## Ca$_{4}$PdAu$_{3}$Al$_{4}$Ge$_{4}$ (R3m)
PET-MAD-S 1.6 (machine-learned potential) results
elastic constant C44: 28.88 GPa
highest zone-centre vibration of the computed cell: 356.2 cm⁻¹
energy of mixing from CaPdAlGe and CaAuAlGe in the R3m structure: -3.667 meV/atom
Poisson's ratio (Hill average): 0.294
longitudinal speed of sound in a polycrystal: 4.249 km/s
transverse speed of sound in a polycrystal: 2.296 km/s

## Fe$_{5}$NiIr$_{5}$Ga (P1)
PET-OMat-S (machine-learned potential) results
remark: not the ground state
shear modulus (Hill average): 131.4 GPa
Young's modulus (Hill average): 315.4 GPa
highest zone-centre vibration of the computed cell: 282.1 cm⁻¹
energy of mixing from Fe5Ni6Ga and Fe5Ir6Ga in the C2/m structure: 14.59 meV/atom
Poisson's ratio (Hill average): 0.200
longitudinal speed of sound in a polycrystal: 4.813 km/s

## TaNbSi (Fmmm), (110) face, film 6.6 angstroms in thickness
PBEsol results
surface energy: 2.67 J/m2

## Li$_{5}$NBr$_{2}$ (Immm), neutral N$_{\mathrm{Br}}$, 40-site supercell
DSH results
calculated gap between filled and empty levels: 3.240 eV
net spin moment of the cell: 2 μB
largest spin moment on one atom: 0.603 μB

## FeIr3 (P4/mmm), Mo substituting for Ir (site 1 of 2), 1 in 24
r2SCAN results
remark: doubtful: it includes the strain energy of another functional's geometry
substitution energy: 0.03 eV

## Rh$_{3}$Pt (P6$_{3}$/mmc), (0001) face, film 8.8 angstroms in thickness
HSE06 results
calculated band gap: 0.00 eV

## Zn$_{4}$B$_{6}$O$_{13}$ (I$\bar{4}$3m), Cd$_{\mathrm{Zn}}$, 1 in every 8 substituted
HSE06 results
calculated widest gap near the Fermi level: 5.192 eV
calculated gap between filled and empty levels: 5.192 eV
measured: undoped Zn4B6O13 (I-43m): band gap 5.71 eV (UV cutoff edge in transmission)

## TaWC$_{2}$ (P$\bar{6}$m2), (11$\bar{2}$0) face, film 4.4 angstroms in thickness
SOGGA results
remark: doubtful: it includes the strain energy of another functional's geometry
surface energy: 3.66 J/m2

## Cu$_{2}$CdSnBi$_{2}$ (P$\bar{4}$m2)
PBEsol results
volume: 22.9 Å³/atom

## ScZr$_{4}$In$_{5}$ (P4/mmm), neutral C$_{\mathrm{i}}$, 40 atoms per supercell, pure elements as reference
r2SCAN results
remark: doubtful
defect formation energy: 0.14 eV

## Zr$_{8}$N$_{8}$Te$_{3}$Se (Imm2)
PBEsol results
volume: 16.0 Å³/atom

## Sr$_{2}$PdO$_{4}$ (Pbam)
HISS+SOC results
mean electron mass: 1.39 m_e

## MnBi$_{2}$S$_{4}$ (I4$_{1}$/amd), Cr$_{\mathrm{Mn}}$, 1 in every 4 substituted
PBEsol results
lattice constant a: 7.838 Å
lattice constant c: 11.11 Å
mean distance from the doped site to its 4 nearest neighbours: 2.299 Å
change in volume per atom: -0.443 %

## Sn3Se4 (C2/m)
r2SCAN+rVV10 results
remark: doubtful
density of states within about 0.4 eV of the Fermi level: 0.411 states/eV per atom

## Zr$_{6}$NO$_{2}$ (Pnnm), neutral Vac$_{\mathrm{O}}$, 36-site supercell
r2SCAN results
mean outward shift of the defect site's first shell of neighbours: 0.039 Å
largest shift of a host atom: 0.056 Å

## HfSiGe5C7 (Cm)
PET-OMAD-S (machine-learned potential) results
shear modulus (Hill average): 100.0 GPa
Young's modulus (Hill average): 251.7 GPa
highest zone-centre vibration of the computed cell: 795.4 cm⁻¹
energy of mixing from HfSi6C7 and HfGe6C7 in the Imm2 structure: 7.978 meV/atom
Poisson's ratio (Hill average): 0.258
longitudinal speed of sound in a polycrystal: 6.954 km/s